{"compound": "W2CoNi", "space_group": "Pmmm", "method": "DFT-PBE", "longest Co bond length in the first coordination shell [Å]": 2.670}
{"compound": "YLuO3", "space_group": "Pm-3m", "method": "DFT (r2SCAN)", "formation energy [eV atom⁻¹]": -3.09}
{"compound": "wurtzite indium mononitride", "space_group": "P6_3mc", "experiment": "volume = 15.39 Å³/atom (diffraction)", "method": "rSCAN", "atomic volume [Å³/atom]": 15.6}
{"compound": "CSi3O8", "space_group": "Fmm2", "method": "HSE06@PBE", "theoretical lowest direct band-gap energy E_dir [eV]": 7.242}
{"compound": "NaLaScNbO6", "space_group": "C2/m", "system": "+1% strain applied along the [100] axis", "method": "DFT (r2SCAN)", "strain energy per atom [meV per atom]": 0.875, "uniaxial stress (tension positive) [GPa]": 2.376}
{"compound": "Al2PAs", "space_group": "R3m", "system": "+3.6% [0001]/[1-100] shear strain", "method": "HSE06@PBE", "theoretical band gap [eV]": 1.92}
{"compound": "Pd2CoNiO4", "space_group": "P2/m", "method": "DFT-PBEsol", "net magnetic moment μ [μB/atom]": 0.11}
{"compound": "ScTaCl8", "space_group": "P2", "method": "PET-OMat-S+D3(BJ) (machine-learned potential)", "lowest zone-centre optic mode frequency (negative when imaginary) [cm^-1]": 44.30}
{"compound": "Sc4Se3Te3", "space_group": "P2/m", "method": "PET-OMAD-S+D3(BJ) (machine-learned potential)", "formation energy [eV atom⁻¹]": -1.42}
{"compound": "Sc3In2N5", "space_group": "R-3m", "system": "-2% strain applied along the [0001] axis", "method": "vdW-DF-C09", "reciprocal of the direction-averaged inverse hole effective mass [m0]": 0.405}
{"compound": "RbAgO", "space_group": "I4/mmm", "system": "initial structure: I4/mmm", "method": "WC", "theoretical band gap [eV]": 1.45}
{"compound": "CaSrTi2O6", "space_group": "P4/mmm", "method": "DFT-PBE", "formation energy [eV atom⁻¹]": -3.12}
{"compound": "HfZrTi2W8", "space_group": "P3m1", "system": "(0001) plane strained biaxially by +2.4%, remaining dimensions unchanged", "method": "DFT-PBEsol", "N(E) within ~0.4 eV of EF [states/eV per atom]": 0.608}
{"compound": "GaAlN2", "space_group": "P3m1", "method": "LAK", "me* [m0]": 0.30}
{"compound": "Ta2NbN3", "space_group": "P3", "method": "SevenNet-0 (machine-learned potential)", "Voigt–Reuss–Hill shear modulus [GPa]": 80.52, "Hill-averaged Young's modulus [GPa]": 221.2, "second-order elastic constant C11 [GPa]": 344.8, "second-order elastic constant C12 [GPa]": 245.3, "second-order elastic constant C13 [GPa]": 234.6, "second-order elastic constant C33 [GPa]": 558.7}
{"compound": "1T-vanadium(IV) telluride", "method": "DFT (LDA)", "N(E) within ~0.2 eV of EF [states/eV per atom]": 0.849, "average electron speed at the Fermi level [10⁵ m/s]": 3.039, "maximum spin magnetic moment on a single atom [Bohr magnetons]": 0.000}